First-principles data

Q: What does GGA-PBEsol give for In5Ga2P5As2 (R3m) (pressurized to 1 GPa) (remark: without LO-TO splitting)?
A: The highest zone-center phonon is 365 cm-1.

Task: estimate the GGA-PBEsol result for SrMgAg2Si2 (P-3m1).
Answer: bulk modulus 69 GPa

Task: estimate the HSE result for Li2LaAlO4 (I-42m) ((110)-plane biaxial strain: +2.4%, cell clamped out of plane).
Answer: calculated band gap 6.36 eV

Task: estimate the PET-OMat-S (machine-learned potential) result for Ti2Pt2AlSb (I-42d).
Answer: shear modulus (Hill average) 60.08 GPa, Young's modulus (Hill average) 157.2 GPa, elastic constant C11 200.2 GPa, elastic constant C12 107.7 GPa, elastic constant C13 104.6 GPa and elastic constant C33 196.6 GPa

Q: What does HSE12 give for Y3Sc3PtSi2 (P-62m)?
A: The calculated band gap is 0.00 eV.

Task: estimate the GGA-PBEsol result for zinc-blende Sn0.5Ge0.5 (biaxially strained by -0.75% in the (110) plane).
Answer: density of states within about 0.2 eV of the Fermi level 0.044 states/eV per atom, energy relative to the unstrained cell 1.208 meV/atom and mean in-plane stress, positive in tension -0.806 GPa

Task: estimate the HSE result for Mg3MoP4 (Pmn2_1) (uniaxial strain ∥ [100]: +0.5%).
Answer: volume 23.6 Å³/atom

Q: What does HSE give for Ir3Ga2Al (P4/mmm)?
A: The bulk modulus is 252 GPa.

Q: What does DFT-LDA give for ordered Al0.5Ga1.5NAs (P3m1)?
A: The volume is 16.4 Å³/atom.

Experiment gives S (Fddd) a volume of 25.32 Å³/atom (diffraction).
Q: What does HSE06+D3 give for S (P3221)?
A: The volume is 26.9 Å³/atom.

Task: estimate the PET-OMAD-S (machine-learned potential) result for Sc2GaN3 (P2/m).
Answer: formation energy -1.41 eV/atom

Task: estimate the r²SCAN result for antiperovskite Co4N (biaxially strained by +2.4% in the (001) plane).
Answer: lowest optical phonon at the zone centre (negative if imaginary) 105.7 cm⁻¹